| Compound | Space group | Case | Method | Remark | Result | expt. |
|---|---|---|---|---|---|---|
| TaHfC2 | P-6m2 | - | DFT-PBE | - | N(E) within ~0.2 eV of E_F 0.536 states/eV per atom; mean magnitude of the group velocity on the Fermi surface 4.125 10⁵ m/s | - |
| tetragonal SrLa2Cu2O6 | I4/mmm | -3% uniaxial strain along [100] | DFT-PBEsol | - | cell parameter along the c axis 19.87 angstrom; D_calc 6.876 g/cm³; nearest-neighbor distance averaged over all atoms 2.102 angstrom; minimum distance from O to its nearest neighbors 1.856 angstrom; maximum first-shell bond length around oxygen 2.335 angstrom; strain averaged over the two transverse directions 0.822 % | unstrained SrLa2Cu2O6 (I4/mmm): a = 3.865, c = 19.941 Å |
| tetragonal AgIn2 | I4/mmm | started as Fmmm | WC | doubtful: it includes the strain energy of another functional's geometry | E − E(I4/mmm) 0.36 meV/atom | - |
| monoclinic Cd2Hg6S7Se | Cm | - | PET-OMAD-S (machine-learned potential) | - | incompressibility 57 GPa | - |
| tetragonal PbSnSeTe | P4/mmm | -1% biaxial strain in the (001) plane | DFT-PBEsol | - | strain perpendicular to the (001) plane 0.101 % | - |
| hexagonal CrN | P-6m2 | +1.2% biaxial strain in the (11-20) plane | TPSS | - | N(E) within ~0.2 eV of E_F 0.730 states/eV per atom; mean magnitude of the group velocity on the Fermi surface 3.254 10⁵ m/s | - |
| NiSi2 | Fm-3m | -2.25% uniaxial strain along [110] | DFT-PBE | - | lowest q = 0 optical phonon frequency ν_opt (minus sign if imaginary) 291.8 cm^-1 | - |
| monoclinic CoCrGe2 | P2_1 | -2% uniaxial strain along [001] | PET-OMat-S (machine-learned potential) | - | volume 13 A^3/atom | - |
| monoclinic Li2IrO3 | C2/m | +3% uniaxial strain along [001] | DFT-PBEsol | - | largest single-site spin moment (m_max) 0.549 Bohr magnetons; E_strain 1.228 meV/atom; uniaxial stress σ (positive in tension) 1.101 GPa | Li2IrO3 (Fddd): ordered moment = 0.47 μB (for Ir, for a moment that rotates on an ellipse, at 5.6 K, by neutron diffraction, on a powder) |
| orthorhombic PdSeS | Pca2_1 | +2% biaxial strain in the (001) plane | rev-vdW-DF2 | - | maximum first-shell bond length around selenium 2.506 angstrom; strain perpendicular to the (001) plane -5.145 % | - |
| 4H-BaMnO3 | P6_3/mmc | +3% biaxial strain in the (11-20) plane | DFT-PBEsol | not the ground state | theoretical electronic band gap 0.4 eV | - |
| monoclinic In2YAlN4 | Cm | - | DFT-PBE | - | m_h* (harmonic average over directions) 1.929 m_e; arithmetic mean of the Voigt and Reuss shear moduli 49.19 GPa; Young's modulus (Voigt–Reuss–Hill average) 130.8 GPa; polycrystalline Poisson's ratio ν (Hill average) 0.330; isotropic aggregate V_P 5.923 km s⁻¹ | - |
| InGa3Te2Se2 | P3m1 | - | PBE+D3(BJ) | - | volume 28 A^3/atom | - |
| rutile SnO2 | P42/mnm | - | hybrid DFT (HSE06) | - | theoretical electronic band gap 2.3 eV | band gap = 3.5 eV (n-type electrode) |
| hexagonal Ag3Sn | P-6m2 | at 2.5 GPa | PBE+D3 | - | volume 19 A^3/atom | Ag3Sn (Pmmn) at ambient pressure: volume = 18.49 Å³/atom (diffraction) |
| hexagonal MgSc2C2 | P-6m2 | -1% biaxial strain in the (0001) plane | DFT-PBE | - | lattice parameter a 3.609 angstrom; cell parameter along the c axis 6.856 angstrom; D_calc 2.968 g/cm³; nearest-neighbor distance averaged over all atoms 2.191 angstrom; minimum distance from Sc to its nearest neighbors 2.178 angstrom; maximum first-shell bond length around scandium 2.500 angstrom | - |
| tetragonal V2O5 | I4/mmm | - | DFT (LDA) | - | D_calc 2.904 g/cm³; nearest-neighbor distance averaged over all atoms 1.762 angstrom; lattice parameter a 4.894 angstrom; cell parameter along the c axis 8.685 angstrom; mean V-site bond distance (CN = 5) 1.775 angstrom | V2O5 (rhombic, Pmmn): density = 3.357 g/cm³ (291 K) |
| LuCu4Al8 | I4/mmm | +0.5% biaxial strain in the (001) plane | DFT-PBE | - | volume 15 A^3/atom | - |
| tetragonal ordered W0.5Mo0.5O3 | P4/n | -1.5% uniaxial strain along [100] | HSE06@PBE | - | theoretical smallest valence-to-conduction band gap at the same k-point 2.379 eV | - |
| trigonal ordered Sn0.125Si0.875C | P3m1 | - | r2SCAN+SOC | - | theoretical smallest valence-to-conduction band gap at the same k-point 2.852 eV | - |
| ordered InSe0.75S0.25 | - | sheet, +1.6% biaxial strain in its plane | DFT (r2SCAN) | doubtful | CBM depth below vacuum 4.5 eV | - |
| orthorhombic ordered In0.25Ga0.75N | Amm2 | -1.5% biaxial strain in the (010) plane | DFT-PBE | - | lattice parameter a 3.252 angstrom; b 6.683 angstrom; cell parameter along the c axis 9.241 angstrom; D_calc 6.284 g/cm³; nearest-neighbor distance averaged over all atoms 1.978 angstrom; minimum distance from N to its nearest neighbors 1.935 angstrom | - |
| 21R-SiC | - | -0.8% biaxial strain in the (0001) plane | PET-OMat-S (machine-learned potential) | - | volume 10 A^3/atom | unstrained SiC (P3m1): volume = 10.33 Å³/atom (diffraction) |
| orthorhombic ordered InTe0.5S0.5 | Ima2 | at 1 GPa | PET-OMat-S (machine-learned potential) | - | volume 29 A^3/atom | - |